Task: estimate the LDA result for rhombohedral YIrH6 in R-3m (remark: without LO-TO splitting).
Answer: ω_max(Γ) 2169 1/cm

Q: What does optB88-vdW give for cubic CaLiScIn in F-43m (same cell size and shape as CaMgScIn) (remark: without LO-TO splitting)?
A: The ω_max(Γ) is 263 1/cm.

Task: estimate the r²SCAN result for trigonal magnesium metaphosphate (MgP2O6) in P-31m (same cell size and shape as MgAs2O6) (remark: without LO-TO splitting).
Answer: ω_max(Γ) 812 1/cm

Q: What does HSE06 give for ZnPt2In in Pmm2 (on the lattice of MgPt2In) (remark: without LO-TO splitting)?
A: The ω_max(Γ) is 171 1/cm.

Q: What does vdW-DF-cx give for L12 TaCo3 in Pm-3m ((001) biaxial strain, ε = +1.5%) (remark: without LO-TO splitting)?
A: The ω_max(Γ) is 261 1/cm.

Q: What does PBEsol give for rhombohedral SnSb3 in R-3m (remark: without LO-TO splitting)?
A: The ω_max(Γ) is 131 1/cm.

Q: What does r²SCAN give for orthorhombic CdZn2Se3 in Imm2 (under 2 GPa pressure) (remark: without LO-TO splitting)?
A: The ω_max(Γ) is 229 1/cm.

Task: estimate the r²SCAN result for CoNi2Mn in R-3m (remark: without LO-TO splitting).
Answer: ω_max(Γ) 283 1/cm

Q: What does LDA give for trigonal ScInN2 in P3m1 (remark: without LO-TO splitting)?
A: The ω_max(Γ) is 576 1/cm.

Q: What does PET-MAD-S 1.6 (machine-learned potential) give for monoclinic MgWS4 in P2/c (remark: without LO-TO splitting)?
A: The ω_max(Γ) is 463 1/cm.

Q: What does r²SCAN give for BaWF6 in Fm-3m (-2% uniaxial strain along [001]) (remark: without LO-TO splitting)?
A: The ω_max(Γ) is 644 1/cm.

Task: estimate the PBEsol+SOC result for AuPbBi in F-43m (remark: without LO-TO splitting).
Answer: ω_max(Γ) 83 1/cm

Q: What does GFN1-xTB (tight binding) give for rhombohedral Pb3ZnSe3Te in R3m (remark: without LO-TO splitting)?
A: The ω_max(Γ) is 182 1/cm.

Q: What does r²SCAN give for monoclinic In3AlP4 in Pm (remark: without LO-TO splitting)?
A: The ω_max(Γ) is 413 1/cm.

Task: estimate the SevenNet-0 (machine-learned potential) result for rhombohedral In3Al2P2Sb3 in R3m (remark: without LO-TO splitting).
Answer: ω_max(Γ) 414 1/cm

Q: What does SevenNet-0 (machine-learned potential) give for cubic Pb2AlTaO6 in Fm-3m (remark: without LO-TO splitting)?
A: The ω_max(Γ) is 811 1/cm.

Q: What does SevenNet-l3i5 (machine-learned potential) give for trigonal mercuric selenide (HgSe) in P3_221 (ε_[1-100] = -1.5%, uniaxial) (remark: without LO-TO splitting)?
A: The ω_max(Γ) is 216 1/cm.
Measurements on unstrained HgSe (F-43m) find a highest zone-centre phonon of 132 cm⁻¹ (far-infrared reflectivity).

Q: What does HSE06 give for rhombohedral LiSc2TaO6 in R3 ((0001) biaxial strain, ε = +0.75%) (remark: without LO-TO splitting)?
A: The ω_max(Γ) is 756 1/cm.

Task: estimate the PBEsol result for Ba3B2Ti3O12 in P-62m (+0.8% biaxial strain in the (0001) plane) (remark: without LO-TO splitting).
Answer: ω_max(Γ) 1302 1/cm

Task: estimate the HSE06 result for delafossite CuInO2 in R-3m (remark: without LO-TO splitting).
Answer: ω_max(Γ) 675 1/cm
Experimentally, it has a highest zone-centre phonon of 678 cm⁻¹ (3-layer polytype, powder, Raman).

Q: What does HSE06 give for trigonal WSi5C6 in P3m1 (remark: without LO-TO splitting)?
A: The ω_max(Γ) is 923 1/cm.

Q: What does r²SCAN give for tetragonal TiVSi in P4/nmm (ε_[100] = -1%, uniaxial) (remark: without LO-TO splitting)?
A: The ω_max(Γ) is 412 1/cm.

Task: estimate the PBEsol result for Rb2CdF4 in I4/mmm (remark: without LO-TO splitting).
Answer: ω_max(Γ) 409 1/cm

Q: What does r²SCAN give for monoclinic TlSbBr6 in C2/m (remark: without LO-TO splitting)?
A: The ω_max(Γ) is 235 1/cm.

Q: What does SevenNet-l3i5+D3(BJ) (machine-learned potential) give for Zn2SnS4 in I-4 (remark: without LO-TO splitting)?
A: The ω_max(Γ) is 347 1/cm.

Task: estimate the PBEsol result for Y2S3 in P-3m1 (remark: without LO-TO splitting).
Answer: ω_max(Γ) 309 1/cm

Task: estimate the r²SCAN+D3(BJ)-ATM result for trigonal CaTlO6Br in P312 (same cell size and shape as CaTlO6I) (remark: without LO-TO splitting).
Answer: ω_max(Γ) 617 1/cm

Task: estimate the HSE06 result for cubic ZrRuFePb in F-43m (remark: without LO-TO splitting).
Answer: ω_max(Γ) 227 1/cm

Q: What does PET-MAD-S 1.6+D3(BJ) (machine-learned potential) give for anatase-type TaNO ((001) biaxial strain, ε = -3%) (remark: without LO-TO splitting)?
A: The ω_max(Γ) is 767 1/cm.
Measurements on unstrained TaNO (P21/c) find a highest zone-centre phonon of 835 cm⁻¹ (powder, Raman at ambient conditions).

Task: estimate the vdW-DF-C09 result for tetragonal Hg2SnSiP4 in I-4 (remark: without LO-TO splitting).
Answer: ω_max(Γ) 449 1/cm

Q: What does PET-OMAD-S (machine-learned potential) give for trigonal NaLiTa2S4 in P-3m1 ((0001) biaxial strain, ε = -1%) (remark: without LO-TO splitting)?
A: The ω_max(Γ) is 379 1/cm.

Task: estimate the r²SCAN result for orthorhombic BaGa2Te4 in Cccm (remark: without LO-TO splitting).
Answer: ω_max(Γ) 235 1/cm